Computed values

1. Al1 S3 Si1 (space group P-31m): r²SCAN+D4 volume 19.6 Å³/atom
2. Hf-Ti-Zn-In compound HfTiZnIn (space group P4mm): r²SCAN volume 18.3 Å³/atom
3. carborundum (space group Cmmm): LDA volume 14.2 Å³/atom; vs measured: SiC (R3m): volume 10.33 Å³/atom (diffraction)
4. γ-caesium lead triiodide, -0.5% biaxial strain in the (001) plane: r²SCAN volume 46.3 Å³/atom; vs measured: unstrained CsPbI3 (Pnma): volume 44.51 Å³/atom (295 K, diffraction)
5. Ba2AgAu4Bi3 (space group P-4m2): HSE06 volume 27.8 Å³/atom
6. cesium vanadium chloride CsVCl6 (space group R-3): LDA volume 24.0 Å³/atom
7. Ca-Sc-Au-Ga compound CaScAu2Ga2 (space group P-3m1), at 2 GPa: PET-OMAD-S (machine-learned potential) volume 19.2 Å³/atom
8. As2 Ga5 N2 Sb1 (space group R3m): vdW-DF-cx volume 19.7 Å³/atom
9. Ag1 Lu1 O1 S1 (space group Cmme): HSE06 volume 17.3 Å³/atom
10. lutetium sesquiselenide (space group R-3c): AM05 volume 26.6 Å³/atom
11. magnesium rhodium nitride MgRhN (space group P4_2/mmc): PBEsol volume 13.2 Å³/atom
12. titanium niobium silicide Ti2NbSi2 (space group P4/mbm): HSE12s+SOC volume 15.1 Å³/atom
13. C1 Ge5 (space group P2_1), +3% uniaxial strain along [010]: HISS (remark: doubtful: it relaxed to a cell whose proportions differ from the given one's by over 8%) volume 17.2 Å³/atom
14. Ag2 Au1 O4 Ti1 Tl1 (space group P-42m): mBEEF volume 20.5 Å³/atom
15. Re-Os compound ReOs (space group Pmma): PBEsol volume 14.2 Å³/atom
16. C1 N1 Nb1 Ti1 (space group P-3m1): PBEsol volume 10.5 Å³/atom